Compound & Symmetry & System & Method & V/N [Å³ per atom] & measured \\
\hline
ordered Sc₀.₂₅Al₀.₇₅N & #38 & under an applied pressure of 2 GPa & r²SCAN & 11.3 & - \\
α-V2O5 & Pmmn & - & r²SCAN & 12.7 & volume 12.91 Å³/atom (diffraction) \\
Pt₃S₄O₂ & #146 & - & r²SCAN+rVV10 & 16.0 & - \\
MoIr3 & P63/mmc & -0.75% biaxial strain in the (0001) plane & GGA-PBEsol & 14.1 & unstrained MoIr3 (P63/mmc): volume 14.29 Å³/atom (diffraction) \\
GeO (germanium monoxide) & #129 & - & r²SCAN+rVV10 & 14.1 & - \\
Al₂ZnPtLa & #107 & - & r²SCAN+D3(BJ)-ATM & 19.6 & - \\
PtSSe & #12 & +1.2% biaxial strain parallel to (100) & HSE06+D3(BJ) & 20.3 & - \\
GaLaSe₂ & #4 & +1% biaxial strain parallel to (001) & r²SCAN & 25.6 & - \\
KAlSe2 & R-3m & - & PET-OMat-S (machine-learned potential) & 24.5 & - \\
ordered Ge₀.₂₅Sn₀.₇₅ & #67 & - & HISS & 33.1 & - \\
Cu3Au-type Ir₃V & - & - & GGA-PBEsol & 13.7 & volume 13.83 Å³/atom (diffraction) \\
NaBO2 & Cc & - & r²SCAN & 12.9 & NaBO2 (R-3c): volume 11.08 Å³/atom (diffraction) \\
Al5As2Sb3 & R-3m & -3% biaxial strain in the (11-20) plane & HSE & 20.5 & - \\
Sc₆As₂PSe₃ & #12 & - & HSE03 & 19.9 & - \\
ZnY₂Ge₃ & #187 & - & PET-OMAD-S (machine-learned potential) & 20.1 & - \\
Ta3Nb3As3Sb2P & C2 & -0.75% biaxial strain in the (001) plane & r²SCANh & 18.1 & - \\
Ga2C & P63/mmc & - & GGA-PBEsol & 13.6 & - \\
Sr2MoWO6 & P-1 & - & GGA-PBEsol & 12.4 & - \\
In₃B₂As₅ & #160 & - & SevenNet-l3i5 (machine-learned potential) & 22.8 & - \\
CuK₄CsO₂Se & #123 & uniaxial strain ∥ [001]: -1.5% & r²SCAN+D3(BJ)-ATM & 28.4 & - \\
ordered Ga₁.₅Al₀.₅NP & #156 & uniaxial strain ∥ [112̄0]: -0.75% & GGA-PBEsol & 15.4 & - \\
Cd₂SrBr₅Cl & #8 & - & r²SCAN & 32.6 & - \\
ZrTe2 & R-3m & +0.5% biaxial strain in the (0001) plane & rVV10 & 32.6 & - \\
WTiSSe₃ & #156 & - & LDA & 19.3 & - \\
AgKC₂ & #123 & - & vdW-DF2 & 25.1 & - \\
ordered Ga₂S₂Te₀.₅Se₀.₅ & #44 & - & vdW-DF3-opt1 & 24.7 & - \\
As₄Se₃ (tetraarsenic triselenide) & #62 & - & rVV10 & 28.4 & - \\
As₂S₂Se & #166 & - & rVV10 & 22.2 & - \\
Hg2Cd2Se2TeS & P1 & - & PET-OMat-S+D3(BJ) (machine-learned potential) & 29.5 & - \\
Cs2H2SSe & P1 & - & GGA-PBEsol & 30.9 & - \\
Sn₃Zn₅Se₈ & #166 & - & PET-OMat-S (machine-learned potential) & 22.4 & - \\
Y₃Ba & #123 & - & PET-MAD-S 1.6 (machine-learned potential) & 37.8 & - \\